{"formula": "ScInN₂", "sg": "R3̄m", "xc": "r²SCAN", "remark": "without LO-TO splitting", "highest-frequency Γ mode without LO–TO splitting [cm-1]": 600}
{"formula": "Hf2ZrTiN4", "sg": "Cm", "case": "-1.5% biaxial strain in the (010) plane", "xc": "PBEsol", "D(E) averaged from about 0.2 eV below to about 0.2 eV above E_F [states/eV per atom]": 0.358, "energy relative to the unstrained structure [meV per atom]": 8.871, "mean in-plane normal stress in the tension-positive convention [GPa]": -8.570}
{"formula": "B2 AuZn", "sg": "Pm-3m", "xc": "PET-MAD-S 1.6 (machine-learned potential)", "remark": "without LO-TO splitting", "highest-frequency Γ mode without LO–TO splitting [cm-1]": 132}
{"formula": "TiSiO₄", "sg": "C2", "case": "under biaxial strain of +1.5% in the (100) plane, other dimensions fixed", "xc": "PBE", "effective mass of electrons [m_e]": 2.28}
{"formula": "HfSiO₄", "sg": "P2", "xc": "PBEsol", "volumetric mass density [g/cm^3]": 4.865, "average nearest-neighbor distance ⟨d_NN⟩ [angstrom]": 1.714, "length of lattice vector a [angstrom]": 5.848, "lattice parameter b [angstrom]": 5.574, "c [angstrom]": 8.660, "lattice angle β of the conventional cell [degrees]": 101.0, "expt.": "HfSiO4 (hafnon (zircon type), I41/amd): density = 6.97 g/cm³"}
{"formula": "InGaS₂", "sg": "P6̄m2", "case": "uniaxial [0001] strain of -3.6%", "xc": "PBE+D3(BJ)", "mean strain normal to the load axis [%]": 0.488}
{"formula": "breithauptite (NiSb)", "sg": "P63/mmc", "xc": "PBEsol", "length of lattice vector a [angstrom]": 3.914, "c [angstrom]": 5.078, "volumetric mass density [g/cm^3]": 8.896, "average nearest-neighbor distance ⟨d_NN⟩ [angstrom]": 2.565, "minimum pair distance r_min around Ni sites [angstrom]": 2.539, "expt.": "a = 3.95 Å (NiAs type), density = 8.639 g/cm³ (breithauptite, X-ray density)"}
{"formula": "PtCoNi₆", "sg": "P4/mmm", "xc": "LAK", "remark": "doubtful: it includes the strain energy of another functional's geometry", "ΔE_f [eV/atom]": -0.02}
{"formula": "B1 InN", "xc": "PBE", "bulk modulus K [GPa]": 150, "expt.": "bulk modulus = 170 GPa"}
{"formula": "InGa₄P₂As₃", "sg": "R3m", "xc": "PET-MAD-S 1.6 (machine-learned potential)", "bulk modulus K [GPa]": 66}
{"formula": "TaAl3", "sg": "Cmmm", "xc": "r²SCAN", "volume per atom [Å³/atom]": 16.2, "expt.": "TaAl3 (I4/mmm): volume = 15.75 Å³/atom (293 K, diffraction)"}
{"formula": "TiO₂", "sg": "P3₁21", "case": "under biaxial strain of +2.4% in the (0001) plane", "xc": "MACE-MPA-0 (machine-learned potential)", "energy relative to the unstrained structure [meV per atom]": 4.206, "mean in-plane normal stress in the tension-positive convention [GPa]": 0.630}
{"formula": "CuAu-ordered GaAlAs₂", "case": "under biaxial strain of +2% in the (001) plane", "xc": "GW (G0W0 from PBE)", "calculated direct gap E_g,dir [eV]": 1.270}
{"formula": "TaNbSb2", "sg": "Cm", "xc": "r²SCAN", "ΔE_f [eV/atom]": -0.10}
{"formula": "Ba₂BiSbS₆", "sg": "C2/m", "xc": "PBE", "length of lattice vector a [angstrom]": 12.49, "lattice parameter b [angstrom]": 7.199, "c [angstrom]": 7.445, "volumetric mass density [g/cm^3]": 4.786, "average nearest-neighbor distance ⟨d_NN⟩ [angstrom]": 2.688, "lattice angle β of the conventional cell [degrees]": 124.2}
{"formula": "AgCo₂Al₃", "sg": "P2/m", "xc": "LAK", "D(E) averaged from about 0.2 eV below to about 0.2 eV above E_F [states/eV per atom]": 0.494}
{"formula": "TaPt₃Se₈", "sg": "P2/m", "xc": "PBE+D3(BJ)", "D(E) averaged from about 0.4 eV below to about 0.4 eV above E_F [states/eV per atom]": 0.364}
{"formula": "MgHg₂ZnSe₄", "sg": "Pmm2", "xc": "PBE", "remark": "doubtful: the gap is so narrow that the bands may be inverted", "hole conductivity effective mass (directional harmonic mean) [m_e]": 0.104}
{"formula": "tetragonal BaTiO3", "sg": "P4mm", "xc": "AM05", "remark": "doubtful: it includes the strain energy of another functional's geometry", "relative energy vs. the Pm3̄m polymorph [meV per atom]": -6.14}
{"formula": "cubic ZrO₂", "sg": "Fm3̄m", "xc": "PBEsol", "calculated direct gap E_g,dir [eV]": 3.752, "expt.": "ZrO2 (monoclinic, P21/c): smallest direct gap = 5.3 eV (electron energy loss spectroscopy)"}
{"formula": "Mn₂IrCu", "sg": "Pmmm", "case": "uniaxial [100] strain of +2.4%", "xc": "PET-OMat-S (machine-learned potential)", "energy relative to the unstrained structure [meV per atom]": 4.108, "uniaxial tensile stress (negative in compression) [GPa]": 4.003}
{"formula": "AlIn₂GaS₆", "sg": "R3", "xc": "PBE+D3", "effective mass of electrons [m_e]": 0.11}
{"formula": "TiSn₃S₂Se₆", "sg": "P3m1", "case": "P = 3 GPa", "xc": "LDA", "volume per atom [Å³/atom]": 21.9}
{"formula": "CoAgAl2", "sg": "P4/mmm", "xc": "PBE", "D(E) averaged from about 0.2 eV below to about 0.2 eV above E_F [states/eV per atom]": 0.341, "degree of spin polarisation around E_F [%]": 7.92, "maximum site-projected spin moment [μB]": 0.530}
{"formula": "Cu₆CSe", "sg": "P6̄m2", "xc": "LDA", "remark": "doubtful: it includes the strain energy of another functional's geometry", "ΔE_f [eV/atom]": 0.57}
{"formula": "ScAl5N6", "sg": "C2/m", "xc": "HSE06", "calculated E_g [eV]": 3.99}
{"formula": "Hf₄TiB₅", "sg": "Immm", "xc": "PBEsol", "D(E) averaged from about 0.2 eV below to about 0.2 eV above E_F [states/eV per atom]": 0.555}
{"formula": "IrPt₃Si₄", "sg": "Pm", "xc": "PET-OMat-S (machine-learned potential)", "ΔE_f [eV/atom]": -0.70}
{"formula": "Ga₂NP", "sg": "P3m1", "case": "keeping the Al₂NP lattice", "xc": "PBEsol", "lowest Γ-point phonon frequency excluding acoustic modes (imaginary reported as negative) [cm-1]": 84.37}
{"formula": "Al₃Se₂S", "sg": "Cm", "xc": "LDA", "ΔE_f [eV/atom]": -0.81}
{"formula": "rutile GeO₂", "case": "under biaxial strain of +0.5% in the (001) plane", "xc": "PBEsol", "remark": "without LO-TO splitting", "highest-frequency Γ mode without LO–TO splitting [cm-1]": 808, "expt.": "unstrained GeO2 (rutile, P42/mnm): highest zone-centre phonon = 870 cm⁻¹ (single crystal, B2g, Raman)"}
{"formula": "Hg₂Zn₂SeSTe₂", "sg": "P3m1", "xc": "PBE", "volume per atom [Å³/atom]": 29.4}